Computed values

InSe, 2D slab by DFT-PBEsol => ionization potential (IP) 6.01 eV
InBr (Cmcm, No. 63), +2% [100] uniaxial strain by GW (G₀W₀@PBE) => computed energy band gap 1.79 eV [lab value: unstrained InBr (Cmcm): band gap = 2.13 eV (single crystal, 2 K, wavelength-modulated absorption)]
2H-SiC, -0.75% [11-20] uniaxial strain by DFT-PBEsol => hole effective mass (harmonic mean over directions) 0.705 m₀, E_strained − E_unstrained 0.887 meV atom⁻¹, uniaxial stress (+ tensile, − compressive) -3.634 GPa [lab value: SiC (6H, P63mc): hole mass = 1 m_e (p-type, Hall measurements)]
Ta3TiSi8 (C222), +1.2% uniaxial strain along [010] by LAK => atomic volume 14.6 A^3/atom
HgZn3SeSTe2 (Cm, No. 8) by PET-OMat-S (machine-learned potential) => Hill shear modulus 20.76 GPa, VRH Young's modulus 54.04 GPa, Poisson's ratio ν_H in the Hill approximation 0.301, polycrystalline longitudinal sound velocity 3.548 km s⁻¹, S-wave velocity of the polycrystalline material 1.891 km s⁻¹, Debye temperature from elastic constants 209.0 K
Zr2TiN3 (P2/m) by PET-OMAD-S (machine-learned potential) => lowest ω_opt(Γ) (< 0 if imaginary) 143.1 cm-1
LaLu2ScO6 (P3m1, No. 156) by WC => computed lowest direct bandgap 3.693 eV
TePBr (P-6m2, No. 187) by PBE+D3(BJ) => enthalpy of formation 0.31 eV per atom